Simulation summary

formula  symmetry  case  method  remark  result  expt.
IrRu7  Fm-3m  +1.5% shear strain between [110] and [001]  TM  -  density of states within about 0.2 eV of the Fermi energy 1.003 states/eV per atom  -
Ni4Cu3  I4/mmm  +1.5% biaxial strain in the (001) plane  HSE06  -  density of states within about 0.2 eV of the Fermi energy 0.376 states/eV per atom; spin polarisation near the Fermi level -47.27 %; largest local magnetic moment (spin contribution) 0.943 μB  -
AgCuAuSn  Pmmm  -  r2SCAN+rVV10  -  density of states within about 0.2 eV of the Fermi energy 0.283 states/eV per atom  -
1T-TiSe$_{2}$  P-3m1  uniaxially strained by +1.5% along [1-100]  rev-vdW-DF2  -  density of states within about 0.2 eV of the Fermi energy 0.337 states/eV per atom; mean Fermi velocity ⟨v$_{F}$⟩ 3.603 10⁵ m/s; strain-induced change in total energy 1.318 meV per atom; uniaxial tensile stress (negative in compression) 1.496 GPa  -
Co3Al2  P4/mmm  +1.5% biaxial strain in the (001) plane, other dimensions held  OFR2  -  density of states within about 0.2 eV of the Fermi energy 0.645 states/eV per atom; spin polarisation near the Fermi level -22.12 %; largest local magnetic moment (spin contribution) 1.916 μB  -
bcc Fe  Im-3m  -2.4% uniaxial strain along [111]  MVS  -  density of states within about 0.2 eV of the Fermi energy 0.621 states/eV per atom; mean Fermi velocity ⟨v$_{F}$⟩ 5.043 10⁵ m/s; spin polarisation near the Fermi level -62.86 %; largest local magnetic moment (spin contribution) 2.659 μB  unstrained Fe (Im-3m): ordered moment = 2.2 μB (for Fe, neutron scattering)
Na$_{2}$Zn$_{2}$GeSn  P-6m2  -  AM05  -  density of states within about 0.2 eV of the Fermi energy 0.327 states/eV per atom  -
TiMnPdCd  Pmmm  ε$_{biax}$ = -0.75% in the (010) plane  r²SCAN  doubtful  density of states within about 0.2 eV of the Fermi energy 0.689 states/eV per atom; mean Fermi velocity ⟨v$_{F}$⟩ 3.589 10⁵ m/s; spin polarisation near the Fermi level -18.18 %; largest local magnetic moment (spin contribution) 3.218 μB  -
CoCuAl  I4mm  uniaxially strained by +0.75% along [100]  WC  -  density of states within about 0.2 eV of the Fermi energy 0.479 states/eV per atom; mean Fermi velocity ⟨v$_{F}$⟩ 3.898 10⁵ m/s  -
Cu$_{2}$MoBr$_{6}$  R-3  in the unit cell of Cu$_{2}$MoCl$_{6}$  r2SCAN+rVV10  -  density of states within about 0.2 eV of the Fermi energy 0.434 states/eV per atom; spin polarisation near the Fermi level 98.85 %; largest local magnetic moment (spin contribution) 1.961 μB  -
fluorite-type GeO$_{2}$  -  -  optPBE-vdW  -  density of states within about 0.2 eV of the Fermi energy 0.136 states/eV per atom; relative energy E$_{rel}$ (reference: C2/m structure) 534.5 meV per atom  -
PdCoNiAuIn$_{6}$  Pm  +3% biaxial strain in (001), no Poisson relaxation  TM  -  density of states within about 0.2 eV of the Fermi energy 0.381 states/eV per atom  -
Mn$_{2}$GeSn  P4/mmm  in the unit cell of Mn$_{2}$GeAl  HSE06  -  density of states within about 0.2 eV of the Fermi energy 0.331 states/eV per atom; spin polarisation near the Fermi level -42.86 %; largest local magnetic moment (spin contribution) 2.866 μB  -
Ag$_{2}$AuSn  P4/mmm  -  PBEsol  -  density of states within about 0.2 eV of the Fermi energy 0.314 states/eV per atom; mean Fermi velocity ⟨v$_{F}$⟩ 11.14 10⁵ m/s  -
Mo$_{2}$Ni  I4/mcm  ε$_{biax}$ = +1.6% in the (001) plane  SOGGA  -  density of states within about 0.2 eV of the Fermi energy 1.068 states/eV per atom; strain-induced change in total energy 9.049 meV per atom; average of the two in-plane principal stresses (tension taken as positive) 6.778 GPa  -
Si$_{3}$Ta$_{2}$C$_{2}$N$_{3}$  R3m  at p = 16 GPa  r2SCAN+rVV10  -  density of states within about 0.2 eV of the Fermi energy 0.172 states/eV per atom  -
TiWMn$_{4}$  F-43m  -  TASK  -  density of states within about 0.2 eV of the Fermi energy 1.376 states/eV per atom  -
RbPrSe2  R-3m  -  PBEsol  doubtful: the run may have ended in a false, metastable or unconverged electronic or spin state  density of states within about 0.2 eV of the Fermi energy 2.181 states/eV per atom; mean Fermi velocity ⟨v$_{F}$⟩ 0.419 10⁵ m/s; largest local magnetic moment (spin contribution) 1.936 μB  -
V$_{4}$C$_{2}$AsSe  P-6m2  -  HSE06  -  density of states within about 0.2 eV of the Fermi energy 0.389 states/eV per atom  -
MoCoGaC  P-3m1  -  LDA  -  density of states within about 0.2 eV of the Fermi energy 0.434 states/eV per atom  -
Ga$_{3}$Al$_{2}$N$_{4}$P  R3m  -  WC  -  density of states within about 0.2 eV of the Fermi energy 0.061 states/eV per atom  -
MnFe$_{2}$CoNi  Fmm2  +2% strain along the [010] axis, no transverse cell relaxation  HSE06  -  density of states within about 0.2 eV of the Fermi energy 0.360 states/eV per atom; spin polarisation near the Fermi level -41.86 %; largest local magnetic moment (spin contribution) 3.555 μB  -
ZrIr7  Fm-3m  -  PBEsol  -  density of states within about 0.2 eV of the Fermi energy 0.736 states/eV per atom; Hill shear modulus 200.1 GPa; E$_{VRH}$ 502.3 GPa; single-crystal elastic constant C11 544.6 GPa; single-crystal elastic constant C12 240.6 GPa; single-crystal elastic constant C44 240.5 GPa  -
TiPdGeSi  Pmn2$_{1}$  in the unit cell of TiNiGeSi  LDA  -  density of states within about 0.2 eV of the Fermi energy 0.346 states/eV per atom  -